formula  symmetry  theory  volume [Å^3/atom]  lab value
α-zinc orthovanadate  -  r2SCAN  11  -
rock salt lanthanum monosulfide  Fm$\bar{3}$m  r²SCAN+rVV10  25  volume = 25.08 Å³/atom (diffraction)